Calculated properties

DFT (PBEsol) gives cubic perovskite PTO a volume of 12 Å³ per atom. In experiments on PbTiO3 (P4mm), the volume is 12.68 Å³/atom (298 K, diffraction).